First-principles data

At the DFT-HSE06 level, Al₂Te₅ (space group C2/m) shows a theoretical Eg of 1.43 eV. According to DFT-HSE06, RbCuZrS₃ (space group Cmmm) has a theoretical Eg of 1.35 eV. Experiment gives RbCuZrS3 (Cmcm) a band gap of 1.44 eV (diffuse reflectance). At the DFT-r2SCAN level, FeOF (space group Pmn21) shows a theoretical Eg of 1.84 eV. At the DFT-HSE06 level, SrCaPb (space group R-3m) shows a theoretical Eg of 0.93 eV. According to r²SCANh, Ba₂PrNbO₆ (space group P2₁/c) (remark: 4f levels left out) has a theoretical Eg of 4.39 eV. According to an optimally tuned hybrid with spin-orbit coupling, ZnIn2Se4 (space group I-4) has a theoretical Eg of 2.26 eV. Measurements on it find a band gap of 1.82 eV. At the DFT-HSE06 level, Na₂Mg₂BiSb (space group P4mm) shows a theoretical Eg of 1.17 eV. At the DFT-HSE06 level, CsBaTa₂S₆ (space group C2) shows a theoretical Eg of 0.34 eV. At the DFT-HSE06 level, AcBO₃ (space group Pnma) shows a theoretical Eg of 6.65 eV. According to DFT-HSE06, HfZr₃Ir₄Sb₄ (space group P-43m) has a theoretical Eg of 2.03 eV. At the r²SCANh level, mercuric sulfate (HgSO₄) (space group I4₁/amd) shows a theoretical Eg of 3.43 eV. In the lab, HgSO4 (Pmn21) shows a band gap of 4.13 eV (298 K, UV-Vis-NIR transmittance). According to DFT-HSE06, Na₂ThF₆ (space group P321) has a theoretical Eg of 9.07 eV. According to DFT-HSE06, tungsten trioxide (WO₃) (space group R3c) has a theoretical Eg of 3.64 eV. As measured, WO3 (monoclinic, P21/c) has a band gap of 2.8 eV. At the DFT-HSE06 level, YHgBr₃ (space group P-3) shows a theoretical Eg of 1.69 eV. According to r²SCAN+rVV10, LiLaCu2O5 (space group P-1) has a theoretical Eg of 0.35 eV. According to DFT-r2SCAN, CuFe2O4 (space group I-4) has a theoretical Eg of 0.25 eV.